CoIr2 [P63mc], (0001) surface
functional: DFT (r2SCAN)
E_surf: 1.8 J m-2

Ba3 Ni2 O5 [#71]
functional: r2SCAN+U
atomic volume: 16 A^3/atom

Mn1 Nb2 [#65]
functional: DFT (r2SCAN)
formation energy from the elements: 0.0 eV/atom

BaMnTaN3 [Pna21]
functional: DFT (r2SCAN)
magnetic moment per atom: 0.0 μB/atom

Mg1 S4 Zn3 [#139]
functional: r2SCAN, harmonic
softest optical mode frequency at the Γ point (r2SCAN, negative for an unstable mode): 53 cm-1
r2SCAN maximum zone-center phonon frequency without the nonanalytic correction: 314 cm-1
minimum r2SCAN phonon frequency at cell-doubling zone-boundary points (negative if imaginary): -119 cm-1
r2SCAN imaginary soft-mode frequency (most negative value, 0 if none): -119 cm-1
phonon cutoff frequency from r2SCAN: 327 cm-1

Hg2 O5 Zn3 [#4]
functional: r2SCAN+rVV10
atomic volume: 13 A^3/atom

RbNbO3 [P63mc]
functional: DFT (r2SCAN)
atomic volume: 15 A^3/atom
measured: RbNbO3 (P-1): volume = 17.24 Å³/atom (diffraction)

Ni2 O4 Ta1 [#10], double counting: fixed, bands: r2scan, kelvin: 600
functional: r2SCAN+DMFT at 600 K with a fixed double counting, paramagnetic
largest long-lived local moment of the paramagnet along a single axis from dynamical mean-field theory: 1.80 Bohr magnetons
largest DMFT instantaneous local moment m_inst along the spin quantisation axis: 1.85 Bohr magnetons